Cd2SnGeP4 [No. 82] by HSE06 -> volume per atom 24.0 A^3/atom
GaS [No. 42] by rVV10 (remark: without LO-TO splitting) -> highest phonon wavenumber at q = 0 (without LO–TO splitting) 343 1/cm [lab value: GaS (layered hexagonal, P63/mmc): highest zone-centre phonon 359 cm⁻¹ (Raman spectroscopy)]